DFT results

compound & space group & case & functional & result & observed \\
\hline
rhombohedral Zn₇S₄Se₃ & #160 & R3m ordered phase, 14% dissimilar pairs & GGA-PBEsol & lattice parameter along the a axis 3.867 Å; length of lattice vector c 66.36 Å; density 4.770 g/cc; mean NN distance 2.351 Å & - \\
monoclinic vanadium(II) chloride & #12 & biaxial ε_∥ = +2.25%, (001) plane & PBE+D3(BJ) & lattice parameter along the a axis 5.960 Å; unit-cell parameter b 3.663 Å; length of lattice vector c 5.689 Å; density 3.260 g/cc; mean NN distance 2.461 Å; shortest V–neighbor distance in the first coordination shell 2.461 Å & unstrained VCl2 (P-3m1): density = 3.09 g/cm³ (293 K) \\
orthorhombic Sn₂CuAg₃ & #71 & - & r²SCAN & lattice parameter along the a axis 4.171 Å; unit-cell parameter b 4.268 Å; length of lattice vector c 13.18 Å; density 8.839 g/cc; mean NN distance 2.805 Å & - \\
rhombohedral Zr₅AsPTe₄ & #160 & biaxial ε_∥ = +1%, (0001) plane & PBE+D3(BJ) & lattice parameter along the a axis 3.831 Å; length of lattice vector c 60.38 Å; density 6.959 g/cc; mean NN distance 2.751 Å; shortest Zr–neighbor distance in the first coordination shell 2.585 Å; longest center-to-vertex distance in the Zr coordination polyhedron 2.965 Å & - \\
cubic InAuCs₂Br₆ & #225 & P = 1.5 GPa & GGA-PBEsol & lattice parameter along the a axis 10.76 Å; density 5.630 g/cc; mean NN distance 2.914 Å & - \\
HfPtS4 & P2/m & - & PBE+D3(BJ) & lattice parameter along the a axis 5.633 Å; unit-cell parameter b 3.589 Å; length of lattice vector c 5.862 Å; density 7.035 g/cc; mean NN distance 2.441 Å; interaxial angle β in the conventional cell 92.29 deg & - \\
monoclinic CrNb₂Mg₂O₈ & #15 & - & PBE+U & lattice parameter along the a axis 19.44 Å; unit-cell parameter b 6.073 Å; length of lattice vector c 5.200 Å; interaxial angle β in the conventional cell 90.70 deg & - \\
trigonal CdGe₂I₆ & #164 & - & rev-vdW-DF2 & lattice parameter along the a axis 4.244 Å; length of lattice vector c 20.72 Å; density 5.236 g/cc; mean NN distance 3.016 Å & - \\
orthorhombic NiPt₅Si₃ & #38 & biaxial ε_∥ = -1%, (001) plane & GGA-PBEsol & lattice parameter along the a axis 3.450 Å; unit-cell parameter b 11.15 Å; length of lattice vector c 6.496 Å; density 14.86 g/cc; mean NN distance 2.396 Å; shortest Si–neighbor distance in the first coordination shell 2.333 Å & - \\
trigonal SnSi₅C₆ & #156 & biaxial ε_∥ = +2.4%, (0001) plane & GGA-PBE & lattice parameter along the a axis 3.253 Å; length of lattice vector c 15.59 Å; density 3.848 g/cc; mean NN distance 1.916 Å; shortest C–neighbor distance in the first coordination shell 1.856 Å; longest center-to-vertex distance in the C coordination polyhedron 2.081 Å & - \\
orthorhombic Li₃Na₃P₂ & #47 & - & GGA-PBEsol & lattice parameter along the a axis 4.733 Å; unit-cell parameter b 5.160 Å; length of lattice vector c 8.321 Å; density 1.240 g/cc; mean NN distance 2.643 Å & - \\
Hf2ZrS6 & R-3 & -1% biaxial strain in the (0001) plane & PBE+D3(BJ) & lattice parameter along the a axis 6.190 Å; length of lattice vector c 17.29 Å; density 5.562 g/cc; mean NN distance 2.531 Å; shortest Zr–neighbor distance in the first coordination shell 2.549 Å; longest center-to-vertex distance in the Zr coordination polyhedron 2.549 Å & - \\
monoclinic BiAu₂AsO₈ & #5 & - & GGA-PBE & lattice parameter along the a axis 8.468 Å; unit-cell parameter b 7.280 Å; length of lattice vector c 6.746 Å; density 6.456 g/cc; mean NN distance 1.919 Å; interaxial angle β in the conventional cell 94.61 deg & - \\
rhombohedral AlGa₂ScO₆ & #146 & - & GGA-PBE & lattice parameter along the a axis 5.072 Å; length of lattice vector c 13.71 Å; density 5.012 g/cc; mean NN distance 1.939 Å; shortest Ga–neighbor distance in the first coordination shell 1.958 Å; longest center-to-vertex distance in the Ga coordination polyhedron 2.142 Å & - \\
trigonal Al₃P₂As & #156 & biaxial ε_∥ = -1.6%, (0001) plane & GGA-PBEsol & lattice parameter along the a axis 3.854 Å; length of lattice vector c 9.684 Å; density 2.903 g/cc; mean NN distance 2.370 Å; shortest P–neighbor distance in the first coordination shell 2.363 Å; longest center-to-vertex distance in the P coordination polyhedron 2.369 Å & - \\
monoclinic SnGeSi₂O₈ & #10 & +1% uniaxial strain parallel to [010] & GGA-PBE & lattice parameter along the a axis 4.421 Å; unit-cell parameter b 2.918 Å; length of lattice vector c 8.894 Å; density 5.435 g/cc; mean NN distance 1.840 Å; shortest Sn–neighbor distance in the first coordination shell 2.020 Å & - \\
hexagonal MoNbN₂ & #187 & P = 2.5 GPa & GGA-PBEsol & lattice parameter along the a axis 2.885 Å; length of lattice vector c 5.661 Å; density 8.829 g/cc; mean NN distance 2.177 Å; shortest Nb–neighbor distance in the first coordination shell 2.204 Å; longest center-to-vertex distance in the Nb coordination polyhedron 2.204 Å & - \\
tetragonal niobium phosphide & #109 & -1% uniaxial strain parallel to [001] & GGA-PBEsol & lattice parameter along the a axis 3.328 Å; length of lattice vector c 11.17 Å; density 6.652 g/cc; mean NN distance 2.512 Å; shortest Nb–neighbor distance in the first coordination shell 2.512 Å; longest center-to-vertex distance in the Nb coordination polyhedron 2.523 Å & unstrained NbP (I41md): a = 3.334, c = 11.373 Å (single crystal, single-crystal X-ray diffraction); unstrained NbP (tetragonal, I41md): density = 6.5 g/cm³ (298 K) \\
Hf2PtNiSn2 & R3m & - & GGA-PBEsol & lattice parameter along the a axis 4.368 Å; length of lattice vector c 21.39 Å; density 11.95 g/cc; mean NN distance 2.631 Å; shortest Pt–neighbor distance in the first coordination shell 2.692 Å; longest center-to-vertex distance in the Pt coordination polyhedron 2.744 Å & - \\
orthorhombic Ti₂ZrBa₃O₉ & #65 & - & GGA-PBE & lattice parameter along the a axis 5.788 Å; unit-cell parameter b 17.36 Å; length of lattice vector c 4.123 Å; density 5.955 g/cc; mean NN distance 2.177 Å; shortest O–neighbor distance in the first coordination shell 1.979 Å & - \\
tetragonal In₈PAs₇ & #121 & P = 1 GPa & GGA-PBEsol & lattice parameter along the a axis 6.034 Å; length of lattice vector c 24.10 Å; density 5.579 g/cc; mean NN distance 2.597 Å; shortest P–neighbor distance in the first coordination shell 2.552 Å; longest center-to-vertex distance in the P coordination polyhedron 2.552 Å & - \\
GeSi4 & R3m & -1% uniaxial strain along [0001] & GGA-PBE & lattice parameter along the a axis 3.909 Å; length of lattice vector c 47.28 Å; density 2.945 g/cc; mean NN distance 2.367 Å; shortest Ge–neighbor distance in the first coordination shell 2.399 Å; longest center-to-vertex distance in the Ge coordination polyhedron 2.410 Å & - \\
monoclinic B₂NAs & #6 & - & r²SCAN & lattice parameter along the a axis 5.778 Å; unit-cell parameter b 2.870 Å; length of lattice vector c 7.435 Å; density 4.500 g/cc; mean NN distance 1.686 Å; interaxial angle β in the conventional cell 96.94 deg & - \\
NiVO3F2 & Cmcm & - & PBE+U & lattice parameter along the a axis 3.352 Å; unit-cell parameter b 9.867 Å; length of lattice vector c 10.42 Å & - \\